Computed values

According to HSE06, SnPb2SSeTe (Amm2, no. 38) has a volume of 30 Å³ per atom. According to vdW-DF2, SrLaNO (R3m, no. 160) has a volume of 19 Å³ per atom. At the HISS level, Sn4PbS2Se3 (Imm2) (at 2 GPa) shows a volume of 26 Å³ per atom. At the r2SCAN level, ordered Cd0.5Hg0.5S (P-4m2, no. 115) (under an applied pressure of 4 GPa) shows a volume of 24 Å³ per atom. At the TPSS level, ZrIn2Ga (I4/mmm, no. 139) (under an applied pressure of 0.5 GPa) shows a volume of 20 Å³ per atom. At the PET-OMat-S (machine-learned potential) level, YHf2Ir2 (Fmmm, no. 69) shows a volume of 22 Å³ per atom. At the HSE06 level, CaCo2O6 (P-31m, no. 162) (remark: doubtful: the cells may be in different spin or electronic states, so their differences needn't come from the stated change) shows a volume of 11 Å³ per atom. At the SevenNet-0 (machine-learned potential) level, Bi3O4Br (P4/mmm, no. 123) shows a volume of 19 Å³ per atom. Experiment gives Bi3O4Br (Pnna) a volume of 19.23 Å³/atom (diffraction). According to r²SCAN+SOC, ScZn2 (P-3m1, no. 164) has a volume of 17 Å³ per atom. At the PBEsol level, Li2O (dilithium oxide) (Pnma, no. 62) shows a volume of 8 Å³ per atom. Experiment gives Li2O (Fm-3m) a volume of 8.23 Å³/atom (diffraction). According to r²SCAN+rVV10, WIr3 (Pm-3m, no. 221) has a volume of 14 Å³ per atom. As measured, WIr3 (P63/mmc) has a volume of 14.35 Å³/atom (diffraction). At the PET-OMat-S (machine-learned potential) level, AgAuIn2 (Amm2, no. 38) shows a volume of 22 Å³ per atom. According to LDA, Mg3CdHg2S6 (C2/m, no. 12) has a volume of 23 Å³ per atom. At the r2SCAN level, Ni6GeAs (P4/mmm, no. 123) shows a volume of 11 Å³ per atom. At the OFR2 level, Y4Bi3Sb (Cmmm, no. 65) shows a volume of 30 Å³ per atom. According to PBEsol, NaPbCl3 (Pm, no. 6) has a volume of 33 Å³ per atom. At the PET-MAD-S 1.6 (machine-learned potential) level, Si2N2O (disilicon dinitride oxide) (Cmc2_1, no. 36) shows a volume of 12 Å³ per atom. When it is measured, the volume is 11.82 Å³/atom (diffraction). At the BEEF-vdW level, NaCl2 (C2/m, no. 12) shows a volume of 27 Å³ per atom. At the SOGGA11 level, cubic antiperovskite Ni3CuN shows a volume of 11 Å³ per atom. According to r2SCAN, HgSn (Pm-3m, no. 221) (remark: doubtful) has a volume of 26 Å³ per atom. At the r2SCAN level, ZnSiAs2 (zinc silicon diarsenide) (R3m, no. 160) (under an applied pressure of 6 GPa) shows a volume of 20 Å³ per atom. According to r²SCAN+SOC, CaIn4Zn2 (I4/mmm) has a volume of 23 Å³ per atom. According to PBEsol, Ga3AlAs3Sb (Amm2, no. 38) has a volume of 24 Å³ per atom. According to PBEsol, ordered SrSe0.5Te0.5 (R-3m, no. 166) has a volume of 33 Å³ per atom. At the LDA level, CsTlO2 (R-3m, no. 166) (-1.5% (0001) biaxial strain) shows a volume of 17 Å³ per atom. According to r2SCAN, BeZn5S4Te2 (Cm, no. 8) has a volume of 21 Å³ per atom. At the r2SCAN level, MgHg5Se4Te2 (P3m1) (-2% biaxial strain in the (0001) plane) shows a volume of 30 Å³ per atom. According to PET-MAD-S 1.6 (machine-learned potential), Al4PAs2Sb (R3m, no. 160) (uniaxial strain ε = +3% along [0001]) has a volume of 24 Å³ per atom. At the r2SCAN level, La4Zr (R-3m, no. 166) (under an applied pressure of 2 GPa) shows a volume of 31 Å³ per atom. According to MACE-MPA-0 (machine-learned potential), Rb3RhH6 (Fm-3m) (-2.4% uniaxial strain along [110]) has a volume of 16 Å³ per atom. At the HSE12s level, Ca4Ga6O13 (I-43m) shows a volume of 16 Å³ per atom. According to PBEsol, LaIr2GeSi (I4mm, no. 107) has a volume of 18 Å³ per atom.